First-principles data

At the HSE level, gold substituting for germanium (Au_Ge) in spinel Ni2GeO4 (substituted fraction x = 1/4) (remark: doubtful) shows a calculated widest gap near the Fermi level of 1.394 eV, a calculated gap between filled and empty levels of 0.000 eV, a net spin moment of the cell of 13 μB and a largest spin moment on one atom of 1.684 μB. According to HSE, nitrogen substituting for oxygen (N_O) in a sheet of CdSn2O2Br2 (doped with 16.7% nitrogen) has a calculated widest gap near the Fermi level of 2.194 eV, a calculated gap between filled and empty levels of 0.854 eV, a net spin moment of the cell of 1 μB and a largest spin moment on one atom of 0.269 μB. According to HSE, Se substituting for Te (8-fold site) in SrTe2 (space group Pnma) (12.5% Se) has a calculated widest gap near the Fermi level of 0.693 eV and a calculated gap between filled and empty levels of 0.693 eV. According to GW (G0W0@r2SCAN), a neutral Mo vacancy in VMoF6 (space group R-3) (32-atom cell) has a calculated widest gap near the Fermi level of 2.175 eV and a calculated gap between filled and empty levels of 2.175 eV. According to r²SCAN, Pb substituting for Hg (site 2 of 4) in Hg4BiS2Cl5 (space group P21) (1 in 8) has a calculated widest gap near the Fermi level of 2.394 eV and a calculated gap between filled and empty levels of 2.394 eV. As measured, undoped Hg4BiS2Cl5 (P21) has a band gap of 2.52 eV (powder, diffuse reflectance). According to HSE12, a neutral barium vacancy (V_Ba) (site 3 of 3) in ordered BaSe0.25Te0.75 (space group Pmmm) (32-atom simulation cell) has a calculated widest gap near the Fermi level of 2.218 eV and a largest spin moment on one atom of 0.367 μB. According to vdW-DF2, tetragonal Zn2TiO4 has a calculated widest gap near the Fermi level of 2.360 eV and a calculated gap between filled and empty levels of 2.360 eV. In experiments on Zn2TiO4 (cubic inverse spinel, Fd-3m), the optical gap is 3.44 eV (direct Tauc plot, phase assigned within multiphase powder, diffuse reflectance Tauc plot). At the HSE level, Ti substituting for Ga (site 1 of 2) in hexagonal Ga2S3 (space group P61) (1 in 12) shows a calculated widest gap near the Fermi level of 2.348 eV, a calculated gap between filled and empty levels of 2.348 eV, a net spin moment of the cell of 1 μB and a largest spin moment on one atom of 0.831 μB. Experiment gives undoped Ga2S3 (α) an optical gap of 3.42 eV (77 K). According to r2SCAN+rVV10, MgCdZnO3 (space group P63mc) has a calculated widest gap near the Fermi level of 1.000 eV and a calculated gap between filled and empty levels of 1.000 eV. At the GGA-PBEsol level, tungsten substituting for vanadium (W_V) in CaV2O6 (space group C2/m) (substituted fraction x = 1/6) shows a calculated widest gap near the Fermi level of 2.881 eV and a calculated gap between filled and empty levels of 0.000 eV. According to HSE06+D3(BJ), SnPt3S4Se4 (space group Cm) has a calculated widest gap near the Fermi level of 0.750 eV and a calculated gap between filled and empty levels of 0.750 eV. At the r²SCAN level, a neutral silicon vacancy (V_Si) in a sheet of SiBiTe3 (30-atom simulation cell) (remark: doubtful: the moment doesn't fit the electron count, so bands are partly filled on this k-mesh) shows a calculated widest gap near the Fermi level of 0.731 eV and a calculated gap between filled and empty levels of 0.000 eV.